zincblende aluminum phosphide [F-43m, cubic] | LAK | shear modulus (Hill average): 56.60 GPa | Young's modulus (Hill average): 140.5 GPa | elastic constant C11: 142.8 GPa | elastic constant C12: 64.32 GPa | elastic constant C44: 72.38 GPa
dhcp aluminum [P63/mmc, hexagonal], P63/mmc before relaxation | revPBE+D3(BJ) | density of states within about 0.2 eV of the Fermi level: 0.374 states/eV per atom | shear modulus (Hill average): 43.55 GPa | Young's modulus (Hill average): 113.2 GPa | energy relative to the fcc structure: 17.88 meV/atom; vs experiment: Al (Fm-3m): shear modulus = 27 GPa (99.5% pure); Al (fcc, Fm-3m): Young's modulus = 70 GPa
MoWC [R3m, rhombohedral] | PBEsol | resistivity times mean free path, ρλ (in the basal plane): 7.306 10⁻¹⁶ Ω m² | resistivity times mean free path, ρλ (along c): 11.48 10⁻¹⁶ Ω m²
HfMoB4 [Pmmm] | MACE-MPA-0 (machine-learned potential) | bulk modulus: 256 GPa
CuK2As [Cmcm, orthorhombic], ε_biax = -1.5% in the (001) plane | PBE | longest distance from Cu to its first shell of neighbours: 2.352 Å | strain normal to the (001) plane: 1.386 %
ordered Ge0.8Sn0.2Se0.2Te0.8 [R3m, rhombohedral] | r2SCAN | calculated smallest direct gap: 0.489 eV
AlGa2N3 [I-4m2, tetragonal] | PBEsol | volume: 11.1 Å³ per atom
tin disulfide (SnS2) [Fd-3m, cubic] | PET-OMat-S (machine-learned potential) | volume: 24.2 Å³ per atom
In6AlP4As3 [R3m], +1% uniaxial strain along [0001], other dimensions held | PBEsol | energy relative to the unstrained cell: 0.945 meV/atom | uniaxial stress, positive in tension: 1.190 GPa
HfVZr2S8 [C2/m] | MACE-MPA-0 (machine-learned potential) | volume: 22.4 Å³ per atom
W2SSe3 [C2/m], +3% biaxial strain in the (100) plane, other dimensions held | r²SCAN+D3(BJ) | energy relative to the unstrained cell: 27.03 meV/atom | mean in-plane stress, positive in tension: 6.945 GPa
Ag2TaNbO6 [R3], +4.5% biaxial strain in the (0001) plane | revTPSS | calculated band gap: 1.81 eV
cuprous oxide (Cu2O) [Pn-3m, cubic], (001) in-plane biaxial strain of +2.4%, no out-of-plane cell relaxation | r2SCAN | mean distance to the nearest neighbour: 1.873 Å | shortest distance from Cu to its first shell of neighbours: 1.873 Å | longest distance from Cu to its first shell of neighbours: 1.873 Å
ordered LiCd0.5Zn0.5F3 [R3, rhombohedral] | HSE06@PBE | calculated band gap: 6.29 eV
Au2AgLiCl8 [P-1, triclinic] | PBE+D3(BJ) | electron effective mass: 1.10 electron masses
ordered Sn0.5Ge0.5N [Ima2, orthorhombic], ε_biax = -1.5% in the (001) plane | PET-OMAD-S (machine-learned potential) | energy relative to the unstrained cell: 4.729 meV/atom | mean in-plane stress, positive in tension: -3.734 GPa
ordered Sn0.0625Ge0.0625Si0.875 [P-4m2, tetragonal] | r2SCAN | formation energy: 0.05 eV per atom
WScC2 [P63/mmc, hexagonal] | PBEsol | volume: 10.9 Å³ per atom
rocksalt hafnium nitride | PBEsol (remark: without LO-TO splitting) | highest zone-center phonon: 511 cm⁻¹
InTiN2 [C2/m, monoclinic], ε_[010] = +1%, uniaxial | PBE | density of states within about 0.2 eV of the Fermi level: 0.428 states/eV per atom | energy relative to the unstrained cell: 1.059 meV/atom | uniaxial stress, positive in tension: 3.007 GPa
ordered W0.5Mo0.5SSe [P3m1, trigonal], ε_[11-20] = +1%, uniaxial | HSE06@PBE | calculated band gap: 1.15 eV; vs experiment: W0.5Mo0.5SSe (alloy, P63/mmc): optical gap = 1.74 eV (nanostructure, UV-Vis absorbance)
defect chalcopyrite mercury gallium selenide | GLLB-SC | electron effective mass: 0.14 electron masses
HfIn3N4 [Pm-3m] | rSCAN | volume: 12.7 Å³ per atom
indium monoselenide (InSe), 2D slab | HSE06@PBE | calculated band gap: 2.06 eV
rock-salt InAs [Fm-3m] | PBEsol | lattice constant a: 5.650 Å | density: 6.987 g/cm³ | mean distance to the nearest neighbour: 2.825 Å; vs experiment: InAs (F-43m): density = 5.67 g/cm³
double perovskite strontium magnesium tungstate [I4/m, tetragonal], ε_[001] = +1%, uniaxial | LDA | lattice constant a: 5.480 Å | lattice constant c: 7.981 Å | density: 6.641 g/cm³ | mean distance to the nearest neighbour: 2.055 Å | shortest distance from O to its first shell of neighbours: 1.911 Å | longest distance from O to its first shell of neighbours: 2.063 Å; vs experiment: unstrained Sr2MgWO6 (tetragonal perovskite, I4/m): a = 5.588 Å (298 K)
Ti2SnPb3O9 [P-3m1, trigonal] | SevenNet-l3i5 (machine-learned potential) | formation energy: -1.98 eV per atom
beta-gallium selenide, ε_biax = -1.5% in the (0001) plane | PBE+D3(BJ) | lattice constant a: 3.720 Å | lattice constant c: 16.09 Å | density: 5.122 g/cm³ | mean distance to the nearest neighbour: 2.458 Å | shortest distance from Ga to its first shell of neighbours: 2.449 Å | longest distance from Ga to its first shell of neighbours: 2.467 Å; vs experiment: unstrained GaSe (P63/mmc): a = 3.749, c = 15.907 Å; unstrained GaSe (hexagonal, P63/mmc): density = 5.03 g/cm³
L10 PdMn [P4/mmm, tetragonal] | PBEsol (remark: not the ground state; doubtful: it includes the strain energy of another functional's geometry) | formation energy: -0.04 eV per atom
CoAu2Cu [C2/m], +2% biaxial strain in the (100) plane | EAM (force field) | energy relative to the unstrained cell: 8.028 meV/atom | mean in-plane stress, positive in tension: 4.257 GPa
AlMg3 [Pm-3m, cubic] | r²SCAN+rVV10 | elastic constant C44: 32.25 GPa | Poisson's ratio (Hill average): 0.260 | longitudinal speed of sound in a polycrystal: 6.512 km/s | transverse speed of sound in a polycrystal: 3.707 km/s | elastic Debye temperature: 447.5 K
CuAu-ordered copper indium sulfide | PBE | formation energy: -0.49 eV per atom; vs experiment: CuInS2 (I-42d): formation enthalpy = -221.7 kJ/mol